Crystal; Symmetry; Case; Method; Volume [Å³ per atom]; measured
Cr3 V2; #139; -; MS0; 11.9; -
Cd1 Se4 Sn3; #221; -; MS-PBEl; 26.3; -
ScInN2; R-3m; at 5 GPa; DFT-r2SCAN; 11.8; -
Ag2 Au3 La2 Pd4 Pt1; #6; -; DFT-HSE06; 19.3; -
F8 Mg1 O2 P1 V1; #8; -; r²SCAN+D3(BJ); 13.3; -
Ga3 Ru2; #139; +0.75% uniaxial strain parallel to [100]; DFT-r2SCAN; 13.8; -
copper(I) tetracyanoborate; #215; -2.4% biaxial strain parallel to (111); r²SCAN+D3(BJ); 15.3; -
alpha-silver gallium oxide; -; -; MACE-MPA-0 (machine-learned potential); 12.6; AgGaO2 (Pna21): volume = 13.59 Å³/atom (293 K, diffraction)
Al1 Pt2 Sr2; #71; -; rev-vdW-DF2; 23.9; -
strontium nitride chloride; #166; -; AM05; 22.8; volume = 22.81 Å³/atom (diffraction)
Hf1 Pd1 Ta1 Ti1; #99; -; DFT-r2SCAN; 17.6; -
tungsten diboride; #59; -; DFT-r2SCAN; 9.5; WB2 (P6/mmm): volume = 8.03 Å³/atom (diffraction)